According to PBEsol on r2SCAN geometries, Cu migration by the vacancy mechanism in WC (P-6m2) (on C's site, paired with a vacancy of C) (remark: not checked against measurements) has a solute–vacancy binding energy (positive = attractive) of 0.35 eV.
At the r2SCAN on r2SCAN+rVV10 geometries level, a free-standing (100) slab of tetragonal (P42/nmc) ZrO2 with 8 cation layers (indexed on a 3.6 × 3.6 × 5.2 Å cell, with 3 × (O replaced by NH) on each face per 37 Å² cell) (remark: not checked against measurements; it may have no barrier to the lower form; sensitive to the arrangement of H; only metastable) shows an absolute value of the vacuum-level discontinuity across the film of 0.09 eV.
At the optB88-vdW//rev-vdW-DF2 level, Al(N(CH3)2)F2 adsorbate on NiAl(110) with mixed Al/Ni termination (remark: the same calculation in rev-vdW-DF2 missed its lab check) shows an adsorption energy E_ads (negative = bound) of -2.37 eV and an E_f [Al(s)/CH4(g)/NH3(g)/HF(g)/H2(g) references] of -3.70 eV.
According to r²SCAN, an O atom (bonded to 2 In and 1 Ga at 1.80 to 2.14 Å) in amorphous multicomponent oxide with In, Ga and Zn cations in a mole ratio of 2:1:1 (defect-free, quenched sample 2) (remark: such values missed their lab check; a learned potential made the glass) has an electric quadrupole coupling constant C_Q of the O-17 nucleus of 4.74 MHz and a η (EFG) of 0.87.
At the scalar-relativistic r2SCAN level, a two-atom system of uncharged Li and Se in free space (lowest electronic state found, positive if the Se end is positive) shows a dipole moment function μ(R) at R = 0.35 Å of 3.87 D, a dipole moment function μ(R) at R = 0.4 Å of 3.93 D, a dipole moment function μ(R) at R = 0.45 Å of 3.45 D, a dipole moment function μ(R) at R = 0.5 Å of 2.68 D, a dipole moment function μ(R) at R = 0.6 Å of 1.82 D and a dipole moment function μ(R) at R = 0.7 Å of 1.50 D.
According to r²SCAN, Ti3Rh5 (No. 55) (axes c < a < b) has a cell length a of 5.368 Å, a unit-cell parameter b of 10.408 Å and a unit cell dimension c of 4.110 Å. In the lab, Ti3Rh5 (Pbam) shows a = 5.36, b = 10.42, c = 4.08 Å (diffraction, on the paper's own axes).
According to r2SCAN ΔSCF, Sb on Sn's site next to a vacancy of O in rutile SnO2 (P42/mnm) (charge +1, atom: Sn with 5 O at 2.00 to 2.07 Å, 2.2 Å from the defect) (remark: such values missed their lab check, which had only other elements) has a Sn 3d core-level shift relative to the perfect crystal of 0.51 eV, an initial-state term of ΔEB(Sn 3d) (defective minus perfect crystal) of 0.82 eV and a screening contribution to the Sn 3d binding-energy shift with respect to the pristine crystal of -0.31 eV.
At the GGA-PBEsol level, interstitial He in diamond-cubic Ge (No. 227) (in the lowest form on its migration path) (remark: the same calculation in r2SCAN missed its lab check) shows a relaxation volume in charge state 0 of 4.4 Å3.
At the ωB97M-V//ωB97X-D3(BJ) level, the reaction Rh(SiH3)(CO)4⁺(g) → Rh(CO)4⁺(g) + SiH3(g) (remark: not checked against measurements) shows a dissociation energy at 0 K of 1.34 eV.
According to r2SCAN+rVV10//rev-vdW-DF2, the reaction Rh(CH2CHCH2)3(g) + Al(C2H5)3(g) → RhAl(s) + 5/2 CH3CHCH2(g) + 15/4 C2H4(g) (remark: this method missed its lab check, putting depositions too far uphill) has a reaction energy from total electronic energies of -0.95 eV, a free energy of reaction, ΔGr, at 200 °C and a partial pressure of 1 bar for each gas of -4.29 eV, a free energy of reaction, ΔGr, at 300 °C and a partial pressure of 1 bar for each gas of -4.93 eV and a free energy of reaction, ΔGr, at 400 °C and a partial pressure of 1 bar for each gas of -5.56 eV.
According to r²SCAN, a Ga atom (bonded to 4 O at 1.81 to 1.89 Å) (the 3rd highest in coupling of 3 such) in amorphous InGaZnO4 of low density (5.24 g/cm³) (defect-free, quenched sample 1) (remark: such values missed their lab check; a learned potential made the glass) has a gallium-71 quadrupolar coupling C_Q of -15.3 MHz and a η (EFG) of 0.71.
At the a collision-limit estimate on ωB97M-V//PBE0-D3(BJ) level, the gas-phase reaction TiMe(OMe)3 → TiMe(OMe)2 + OMe (remark: not checked against measurements; unsure, as CCSD(T) disagrees) shows an upper bound on log10(k∞/s⁻¹) at 200 °C of -24.4, an upper bound on log10(k∞/s⁻¹) at 300 °C of -16.6 and an upper bound on log10(k∞/s⁻¹) at 400 °C of -11.1.
At the r2SCAN on HSE06 geometries level, a Fe atom occupying a Ga lattice site in wurtzite GaN (No. 186) (charge -1, spin 2, about Cs symmetry, nucleus: Ga with 4 N at 1.91 to 1.96 Å, 3.17 Å from the atom with the most spin, mean of 2 alike) (remark: the isotropic part lacks core polarization; in a test radical the isotropic part was over 25% off the all-electron value) shows an isotropic hyperfine parameter a(⁶⁹Ga) of 12.7 MHz and an anisotropic part (A∥ − a_iso)/2 of the ⁶⁹Ga hyperfine interaction of 0.71 MHz.
According to r²SCAN, an O atom (bonded to 2 In and 1 Ga; 2.83 Å from the defect) at an O vacancy holding two H (charge +2; as one H on metal and a hydroxyl; the missing O was bonded to 2 In and 2 Ga; nearest metals Ga at 2.0 Å, In at 2.2 Å, Ga at 2.2 Å, In at 2.7 Å and Ga at 3.4 Å) in indium gallium oxide (amorphous, 3 In per 1 Ga) (remark: such values missed their lab check; a learned potential made the glass) has an electric quadrupole coupling constant C_Q of the O-17 nucleus of 5.70 MHz and a η (EFG) of 0.26.
According to HSE, TaPtTe5 (No. 63) (r2SCAN structure, axes a < b < c) (remark: without dispersion, so weakly bound layers or chains may lie too far apart) has a ballistic conductance per unit area across the (111) plane of 0.246 ×10¹⁵ S/m².
At the RPBE//r2SCAN+rVV10 level, the etch step (*Ge)2(*GeH)Si(OH) + HF(g) → (*Ge)2(*GeH)SiF + H2O(g) (HF replacing OH) on Si0.5Ge0.5(100) surface with OH on the Si atom and H on the Ge atom of every dimer, on alternating sides of the dimer row (at the Si that starts bonded to O at 1.66, Ge at 2.39, Ge at 2.39 and Ge at 2.46 Å, whose 1.66 Å bond breaks, 1.22 nm² cell) (remark: r2SCAN+rVV10 missed its lab check on barriers; one random arrangement of the alloy) shows an activation barrier relative to the adsorbed reactants of 1.11 eV, an E(TS) − E(separated reactants) of 0.80 eV and a reverse activation barrier with respect to the adsorbed final state of 1.27 eV.
According to transition-state theory on optB88-vdW//r2SCAN+rVV10, the reaction F* + MoCl5 → Cl* + MoFCl4 on amorphous Si3N4 functionalized with fluorine at 4.3 atoms/nm² and NH at 4.3 groups/nm² (1.16 nm² cell, gas at 10 Pa) (remark: r2SCAN+rVV10 missed its lab check on sticking probabilities; a lower path may exist; its edge-sharing tetrahedra may be unusually reactive; one patch of a glass that a learned potential made; the slab has a lower form; with estimated vibrations) has a log10 of the first-order rate constant for reaction of the adsorbed species, in s⁻¹, at 250 °C of 0.7.
According to RPBE on r2SCAN geometries, Ta vacancy hopping in Ta2N (No. 162) (self-diffusion, rich limits set by the pure elements or spontaneous vacancies, ignoring other compounds) (remark: the same calculation in r2SCAN missed its lab check; diffusion in real samples may be far faster) has an activation energy for diffusion including vacancy formation in the tantalum-rich limit of 5.72 eV and an activation energy for diffusion including vacancy formation in the nitrogen-rich limit of 4.54 eV.
According to r2SCAN+rVV10, a perovskite superlattice with SrTiO3 and LaAlO3 layered parallel to the (110) plane (3 and 1 cation planes in turn, stress-free, space group Pmma) (remark: not checked against measurements) has an average Sr bond length of 2.727 Å, a d_min of Sr bonds of 2.579 Å, an effective coordination number (ECN) of strontium of 11.5, a maximum Sr displacement from the ideal position of 0.05 Å, an average La bond length of 2.671 Å and a d_min of La bonds of 2.489 Å.
According to r²SCAN, an O atom (neighbours Ga at 1.82 Å (which has 4 O), Ga at 1.83 Å (4 O), Zn at 2.17 Å (5 O); 2.45 Å from the defect) at interstitial H (charge -1; as H on metal; nearest metals Ga at 1.6 Å, Zn at 1.9 Å, Zn at 2.6 Å, Ga at 2.7 Å and Ga at 3.1 Å) in amorphous multicomponent oxide with In, Ga and Zn cations in a mole ratio of 1:3:6 (remark: not checked against measurements; a learned potential made the glass; usually not the lowest form at this charge; without the cell's charged background, about 0.2 eV higher per unit of positive charge; with the core hole its sign may differ) has an initial-state chemical shift of the O 1s binding energy from its mean in the defect-free film of -0.45 eV and an initial-state oxygen 1s core-electron binding energy minus that of the same atom without the defect of -1.08 eV.
According to r²SCAN, an O atom (bonded to 1 In, 1 Ga and 1 Zn at 1.92 to 2.04 Å) in amorphous multicomponent oxide with In, Ga and Zn cations in a mole ratio of 2:1:2 (defect-free, quenched sample 2) (remark: such values missed their lab check; a learned potential made the glass) has an electric quadrupole coupling constant C_Q of the O-17 nucleus of 2.93 MHz and a η (EFG) of 0.89.
At the r2SCAN ΔSCF on HSE06 geometries level, an O atom (bonded to 1 H at 0.99 Å and 2 Si at 1.74 to 1.88 Å; bonded to the added H; 1.0 Å into the amorphous SiO2 from the interface) at interstitial H (charge +1; 1.3 Å into the amorphous SiO2 from the interface) in a stack of SiO2/Si(110) interface (remark: atoms' shifts narrowly missed their lab check; one small model of the interface) shows an O 1s core-level shift relative to the same atom in the defect-free structure of 3.10 eV.
According to DLPNO-CCSD(T)/CBS//B3LYP-D4 plus ωB97M-V/SMD solvation, the transformation of H2O2 plus GeCl2(OH)(OGeH3) into GeCl2(OH)(OOH) plus GeH3(OH) under aqueous conditions (undissociated molecules at 1 mol/L in pure water, no explicit solvent) (remark: checked against only a few measurements) has a ΔrG(25 °C) of 25.3 kJ mol⁻¹.
According to r2SCAN on HSE06 geometries, a Cu atom occupying a Ti lattice site in rutile (TiO2) (charge +2, spin 5/2, about C1 symmetry, nucleus: Ti with 6 O at 1.82 to 2.13 Å, 3.19 Å from the atom with the most spin) (remark: hardly checked against measurements for such a metal; a lower, rearranged state exists; in a test radical the isotropic part was over 25% off the all-electron value) has an A_iso(⁴⁷Ti) of 2.06 MHz and a ⁴⁷Ti anisotropic hyperfine coupling b (A∥ = a + 2b) of -0.04 MHz.
At the r2SCAN with HSE06 band edges + a hydrogenic model with r2SCAN's band mass level, interstitial Ru in bixbyite In2O3 (remark: a lower state may be missing; less sure for a partly filled d or f shell; the host's gap may be too narrow) shows a charge-state transition level (2+/+) referenced to the VBM of 2.50 eV, a charge-state transition level (2+/+) under the CBM of 0.10 eV, a charge-state transition level (+/0) referenced to the VBM of 2.58 eV and a charge-state transition level (+/0) under the CBM of 0.03 eV.
At the HSE level, interstitial Ti in monoclinic HfO2 (net spin 0 μB at charge +2 and 1 μB at charge +1) (remark: the spin is unsure) shows a charge-state transition level (2+/+) referenced to the VBM of 4.15 eV and a charge-state transition level (2+/+) under the CBM of 1.57 eV.
According to r2SCAN+rVV10, Zn on In's site in zinc-blende InSb (F-43m) has a Bader charge of the Zn atom in charge state -1 of 0.36 e.
At the ωB97M-V/SMD//B3LYP-D4 level, the transformation of H2O plus SiH2Cl(SiH3) into HCl plus SiH2(OH)(SiH3) under aqueous conditions (undissociated molecules at 1 mol/L in pure water, no explicit solvent) (remark: checked against only a few measurements) shows a ΔrG(25 °C) of 10.9 kJ mol⁻¹ and a reaction energy (electronic, no ZPE or thermal corrections) of 25.0 kJ mol⁻¹.
At the HSE level, In_Al defect near the interface between amorphous Al2O3 and the amorphous InGaZnO4 beneath it (0.2 Å into the amorphous InGaZnO4 from interface 1, at a site bonded to 5 O) (remark: one site in one model; a metastable level; this method missed its lab check) shows a (+2/+1) charge transition level above the VBM of amorphous InGaZnO4 of 1.70 eV, a thermodynamic transition level (+2/+1), energy below the conduction band minimum of amorphous InGaZnO4 of 0.92 eV, a (+2/+1) charge transition level above the VBM of amorphous Al2O3 of 1.31 eV, a thermodynamic transition level (+2/+1), energy below the conduction band minimum of amorphous Al2O3 of 4.13 eV, a (+1/0) charge transition level above the VBM of amorphous InGaZnO4 of 0.93 eV and a thermodynamic transition level (+1/0), energy below the conduction band minimum of amorphous InGaZnO4 of 1.69 eV.
At the rev-vdW-DF2 level, the dissociation of adsorbed SiHF into adsorbed SiH and F on Si/Ti-terminated C54 TiSi2(131) (a < b < c setting) (remark: not checked against measurements) shows a ΔE of reaction with adsorbates at infinite separation of -0.67 eV.
At the B3LYP-D4/C-PCM level, the intermediate in the aqueous cleavage of the Ga-O bond of Ga(OH)F(H2O)-OGa(OH)2(H2O) (a cluster model of Ga2O3) by HCl (3 further explicit waters, etchant at 1 mol/L, its parts already together, a path on which the metal first binds the new group; at this point: with the bond whole and a new group other than water on the metal) shows a length of the Ga–O bond to the leaving group of 1.885 Å, a d(Ga–Cl) of the new bond of 2.199 Å and an angle of the new bond relative to the bond to the leaving group of 109 degrees.
According to scalar-relativistic MP2, a two-atom system of uncharged Cu and W in free space (lowest electronic state found, head-on collision, by centre-of-mass energy) (remark: not checked against measurements; lacks spin-orbit coupling, which matters here; less sure, as one determinant describes the pair poorly) has a minimum interatomic separation R_min in a collision at 1 eV of 1.859 Å, a minimum interatomic separation R_min in a collision at 3 eV of 1.739 Å and a minimum interatomic separation R_min in a collision at 100 eV of 1.074 Å.